Simulation summary

Calculations on SnSi2O6 in C2, No. 5 ((010)-plane biaxial strain: -1.2%) with MACE-MPA-0 (machine-learned potential) yield a strain energy per atom of 1.274 meV/atom and an average in-plane normal stress (+ tensile, − compressive) of -1.162 GPa.

With PBE, we obtain for PtTi3GeSi3 in Pm an atomic volume of 16.1 Å³ per atom.

With PBE, we obtain for ordered Ba0.5Sr0.5HfO3 in P4/mmm, No. 123 a θ_D^el of 485.5 K.

Calculations on ordered CdSe0.5Te0.5 in P4/mmm, No. 123 (P = 1.5 GPa) with r2SCAN yield a θ_D^el of 231.2 K.

Calculations on GaInS3 in R32, No. 155 with PBEsol yield an electron effective mass of 0.07 m0.

Calculations on ScAlNb2O8 in C222 (+3.6% biaxial strain in the (010) plane) with PBEsol yield an atomic volume of 12.6 Å³ per atom.

With MACE-MPA-0 (machine-learned potential), we obtain for VNbTi2N4 in R3m, No. 160 ((10-10)-plane biaxial strain: +1.5%) an atomic volume of 9.8 Å³ per atom.

With optB88-vdW, we obtain for V2NiS4 in C2/m, No. 12 (shear strain of +2.25% between the [100] and [010] directions) a D(E) averaged from about 0.2 eV below to about 0.2 eV above E_F of 0.758 states/eV per atom, a strain energy per atom of 1.026 meV/atom and a tangential stress of 0.969 GPa.

Calculations on Ge2C3 in R-3m, No. 166 with rVV10 yield a unit-cell parameter a of 2.908 Å, a c-axis lattice parameter of 47.56 Å, a density of 5.187 g/cm^3, a mean nearest-neighbour distance of 1.791 Å, a minimum distance from Ge to its nearest neighbors of 1.930 Å and a first-shell Ge bond distance (max.) of 2.555 Å.

With r2SCAN, we obtain for rock-salt BaSe in Fm-3m (at 1.5 GPa) an atomic volume of 35.8 Å³ per atom. Measurements on BaSe (Fm-3m) at ambient pressure find a volume of 35.94 Å³/atom (diffraction).

With WC, we obtain for Ni3PtGe4 in Pmc2_1, No. 26 an E_f of -0.35 eV per atom.

With PBE, we obtain for Ge2Sb2Te5 in Cm (-2% biaxial strain in the (001) plane) an average in-plane normal stress (+ tensile, − compressive) of -1.849 GPa.